Simulation summary

| Formula | Symmetry | System | Theory | Remark | Result | experiment |
|---|---|---|---|---|---|---|
| Cd2Hg2MgTe5 | Cm, No. 8 | window: 120 400 | r2SCAN | with a line 95% as strong at 128 cm⁻¹ | dominant Raman peak position (120–400 cm⁻¹ window) 150 cm-1 | - |
| B2Ba3O12Ti3 | P31m, No. 157 | - | r2SCAN | with a line 92% as strong at 339 cm⁻¹ | dominant Raman peak position (120–400 cm⁻¹ window) 226 cm-1 | - |
| Lu2ZrO5 | C2/m | - | r2SCAN | with a line 70% as strong at 342 cm⁻¹ | dominant Raman peak position (120–400 cm⁻¹ window) 184 cm-1 | - |
| orthorhombic AlHoO3 | - | - | r2SCAN | with a line 72% as strong at 304 cm⁻¹ | dominant Raman peak position (120–400 cm⁻¹ window) 355 cm-1 | - |
| Ho2O3 | Ia-3, No. 206 | window: 120 400 | r2SCAN | - | dominant Raman peak position (120–400 cm⁻¹ window) 387 cm-1; scattering efficiency S of the strongest band at Raman shifts from 120 to 400 cm⁻¹ 119.1 10⁻⁹ per cm and steradian; total Raman scattering efficiency in the 120–400 cm⁻¹ range (excluding LO modes) 145.6 10⁻⁹ per cm and steradian; area of the dominant Raman band in the 120–400 cm⁻¹ window normalised to the whole-spectrum area 67 %; highest zone-centre vibrational wavenumber excluding the longitudinal-optical (LO) shift 602 cm-1 | highest zone-centre phonon 590 cm⁻¹ (powder, Raman) |
| Bi3LuO6 | R-3, No. 148 | - | r2SCAN | with a line 93% as strong at 317 cm⁻¹ | dominant Raman peak position (120–400 cm⁻¹ window) 167 cm-1 | - |
| Ho3O6Sc | Ia-3, No. 206 | window: 120 400 | r2SCAN | with a line 80% as strong at 319 cm⁻¹ | dominant Raman peak position (120–400 cm⁻¹ window) 384 cm-1 | - |
| In2Ti2O7 | C2/m | - | r2SCAN | with a line 82% as strong at 157 cm⁻¹ | dominant Raman peak position (120–400 cm⁻¹ window) 306 cm-1 | - |
| M-NbO4Y | - | - | r2SCAN | with a line 73% as strong at 131 cm⁻¹ | dominant Raman peak position (120–400 cm⁻¹ window) 325 cm-1 | - |
| BaO4Se | Pnma, No. 62 | - | r²SCAN+rVV10 | with a line 74% as strong at 331 cm⁻¹ | dominant Raman peak position (120–400 cm⁻¹ window) 345 cm-1 | - |